| formula | space group | case | theory | remark | result | experiment |
|---|---|---|---|---|---|---|
| TiO2(B) | C2/m | - | SevenNet-l3i5 (machine-learned potential) | - | volume 12 Å³/atom | TiO2 (P42/mnm): volume 10.40 Å³/atom (diffraction) |
| T′-phase La2CuO4 | - | +1.5% strain applied along the [100] axis | GGA-PBE | doubtful | density of states within about 0.2 eV of the Fermi level 0.124 states/eV per atom | - |